First-principles data

At the HSE level, RbK3Pt2Te4 (Pmm2) shows a computed electronic band gap of 1.52 eV.

According to r²SCAN, europium platinum germanide (EuPtGe3) (I4mm, no. 107) has a computed electronic band gap of 0.00 eV.

According to HSEsol, LiAlS2 (I-42d) has a computed electronic band gap of 4.41 eV.

According to GGA-PBE, PbBiO2Br (Cmcm) has a computed electronic band gap of 1.99 eV. Experimentally, PbBiO2Br (I4/mmm) has a band gap of 2.47 eV.

According to GGA-PBE, YNi3 (R-3m) has a computed electronic band gap of 0.00 eV.

At the HSE level, SbTeI (C2/m) shows a computed electronic band gap of 1.22 eV. In the lab, SbTeI (phase not stated) shows an optical gap of 1.28 eV (in the basal plane, E perpendicular to c).

At the r²SCAN level, CaPtPb (P4/nmm) shows a computed electronic band gap of 0.00 eV.

According to HSE, cesium mercury scandium fluoride (CsHgScF6) (Pmmm, no. 47) has a computed electronic band gap of 3.96 eV.

According to r2SCAN+rVV10, Cd3Tl2Sb3 (C2/m) has a computed electronic band gap of 0.27 eV.

According to r²SCAN, BaAu2O2 (I41/amd) has a computed electronic band gap of 2.01 eV.

According to G0W0 with spin-orbit coupling, matlockite-type SrIF has a computed electronic band gap of 6.47 eV.

According to r²SCAN, Cs4Li2Pr4Bi5 intermetallic (P-3m1, no. 164) (remark: 4f levels left out) has a computed electronic band gap of 0.00 eV.

According to HSE, Hg4O3Br (P-1, no. 2) has a computed electronic band gap of 1.64 eV.

At the r²SCAN level, LaSbSiO6 (P2_1/m, no. 11) shows a computed electronic band gap of 3.46 eV.

At the HSE level, NaAsF6 (Fm-3m, no. 225) shows a computed electronic band gap of 8.11 eV.

At the r2SCAN+rVV10 level, PbP2O6 (P-1, no. 2) shows a computed electronic band gap of 4.56 eV.

At the r²SCAN level, SmAu4Hg2 intermetallic (I4/mmm, no. 139) (remark: 4f levels left out) shows a computed electronic band gap of 0.00 eV.

According to HSE, Cs2LiVO4 (I-4) has a computed electronic band gap of 5.39 eV. In experiments on Cs2LiVO4 (Cmc21), the optical gap is 3.7 eV (at an unstated temperature, by diffuse reflectance, on a polycrystalline sample).

According to r2SCAN+U, ZnMnO5P (C2/c, no. 15) has a computed electronic band gap of 1.31 eV.

According to r2SCAN+D4, As4O4F12 (P-1, no. 2) has a computed electronic band gap of 4.70 eV.

At the r²SCAN level, Ca2Mg2Cu15 intermetallic (R-3m, no. 166) shows a computed electronic band gap of 0.00 eV.

According to r2SCAN+D3, lithium vanadium oxide (Li3VO4) (I-42m, no. 121) has a computed electronic band gap of 4.48 eV. Experiment gives Li3VO4 (Pmn21) an optical gap of 3.87 eV (single crystal, UV-visible transmission edge).

According to GGA-PBE, CaBi2O6 (P-31m) has a computed electronic band gap of 1.01 eV.

At the HSE level, magnesium thorium telluride (Mg2ThTe4) (I422, no. 97) shows a computed electronic band gap of 1.06 eV.

At the r2SCAN+rVV10 level, SbClF2 (Ama2, no. 40) shows a computed electronic band gap of 4.53 eV.

At the GGA-PBE level, rubidium zinc oxide (Rb4ZnO3) (Cc, no. 9) shows a computed electronic band gap of 1.22 eV.

According to HSE, Cs2MgC2O6 (R-3m, no. 166) has a computed electronic band gap of 6.03 eV.

At the HSEsol level, cesium lead bromide (CsPbBr3) (Cmcm, no. 63) shows a computed electronic band gap of 4.00 eV.

At the HSE level, yttrium copper chloride (YCuCl4) (Pc, no. 7) shows a computed electronic band gap of 4.13 eV.

At the HSE level, potassium lithium antimonide (K2LiSb) (Cmcm, no. 63) shows a computed electronic band gap of 1.37 eV.

According to HSE, HfPbNa2Si2O8 (P-3m1, no. 164) has a computed electronic band gap of 5.38 eV.

At the HSE06+D3 level, As2Se2S (Cmc2_1, no. 36) shows a computed electronic band gap of 1.92 eV. In the lab, As2Se2S (amorphous) shows an optical gap of 1.62 eV (298 K, glass; edge at 15% transmission, 0.178 cm thick (absorption about 8 cm-1), optical transmission).